Simulation summary

Within r²SCAN+rVV10, ThSiI (P-3m1) is found to have a volume of 29.5 Å^3/atom.
B₂C (P4/mbm) was studied in HSE, where its formation energy from the elements equals 0.07 eV/atom.
Li₂Ni₄Al₃Sn (R3m) was studied in r²SCAN, where its net spin moment equals 0.00 Bohr magnetons per atom.
Within r²SCAN+rVV10, V₂OTe₂ (I4/mmm) is found to have a calculated bandgap energy of 0.00 eV.
Within r²SCAN+U, NiPtO₃ (R3c) is found to have a formation energy from the elements of -0.91 eV/atom.
CaLaNiO₄ (I4mm) was studied in r²SCAN, where its formation energy from the elements equals -2.66 eV/atom.
Within r²SCAN+U, NaMnBr₄ (Fdd2) is found to have a formation energy from the elements of -1.15 eV/atom.
Rb₂OsSbO₆ (Fm3̄m) was studied in r²SCAN, where its density equals 7.55 g/cm³, its energy of cohesion equals 4.31 eV/atom and its density of states at the Fermi energy equals 0.054 per eV per atom.
LiFe₃O₆ (R3) was studied in r²SCAN, where its calculated bandgap energy equals 0.54 eV.
In experiments on NiAl (Pm-3m), the volume is 11.96 Å³/atom (diffraction) and the formation enthalpy is -121 kJ/mol. Within LDA, β-NiAl (compare: mixture) is found to have a volume in the local-density approximation of 11.36 Å^3/atom and an energy of formation ΔE_f (DFT-LDA) of -0.705 eV/atom.
Ga4HfO8 (C2/m) was studied in HSE, where its calculated bandgap energy equals 4.73 eV.
TiVO₃ (R3c) was studied in PBE+U, where its formation energy from the elements equals -2.92 eV/atom.